- MgIrAgAl (F-43m), on the lattice of MgIrRhAl: MACE-MPA-0 (machine-learned potential) (remark: without LO-TO splitting) top optical phonon 340 cm⁻¹
- BaSrScNbO6 (No. 8): r²SCAN+D3(BJ)-ATM volume 13.5 Å³ per atom
- Ba4Te3O (No. 221): HSE12 volume 39.4 Å³ per atom
- Sc2InBN4 (No. 6): WC energy of formation -1.11 eV per atom
- y-yttrium pyrosilicate: DFT-r2SCAN volume 12.9 Å³ per atom [expt.: volume = 12.79 Å³/atom (diffraction)]
- MoRu4Al3 (No. 123): DFT-PBEsol calculated band gap 0.00 eV
- CsRbCdSnCl6 (No. 146): DFT-PBEsol hole mass (harmonic mean over directions) 0.648 m_e
- Pd6FeCoAg4 (No. 139): DFT-HSE06 (remark: not the ground state) volume 15.6 Å³ per atom
- Sr2AgZn (No. 38): rev-vdW-DF2 volume 31.4 Å³ per atom
- Sc9Ni2Pd (Immm): BEEF-vdW energy of formation -0.29 eV per atom
- LaPdAl (P-6m2): DFT-HSE06 volume 23.6 Å³ per atom
- La2Pt (No. 140): DFT-PBEsol volume 27.9 Å³ per atom
- TiNi2Cu (No. 119): DFT-HSE06 calculated band gap 0.00 eV
- KPS2 (No. 164): DFT-PBEsol transverse speed of sound in a polycrystal 3.539 km/s, elastic Debye temperature 425.1 K
- Al4PN2Sb (No. 115): DFT-r2SCAN density of states within about 0.2 eV of the Fermi level 0.197 states/eV per atom
- chlorine (Cl) (No. 87): HISS calculated smallest direct gap 5.150 eV
- CsBe4As3 (P4/mmm): DFT-PBEsol lowest optical phonon at the zone centre (negative if imaginary) 57.75 cm⁻¹
- MgYAu2Zn2 (No. 164): r²SCAN+D3(BJ)-ATM+SOC energy of formation -0.63 eV per atom
- lead metastannate (PbSnO3) (No. 148), at 6 GPa: MS0 calculated smallest direct gap 2.964 eV [expt.: PbSnO3 (Fd-3m) at ambient pressure: band gap = 2.8 eV (powder, UV-vis diffuse reflectance)]
- SnGeSi2O8 (No. 35): DFT-HSE06 calculated smallest direct gap 4.388 eV
- ZnSnS2 (No. 26): DFT-HSE06 (remark: doubtful: it includes the strain energy of another functional's geometry) energy of formation -0.52 eV per atom
- Bi2Se2IBr (No. 6), under uniaxial strain of +1.6% in the [001] direction: rVV10 volume 34.4 Å³ per atom
- YInAl2N4 (No. 82), +3% (001) biaxial strain: DFT-r2SCAN lowest optical phonon at the zone centre (negative if imaginary) 174.3 cm⁻¹
- Co2RhAl3 (No. 123): DFT-r2SCAN volume 12.0 Å³ per atom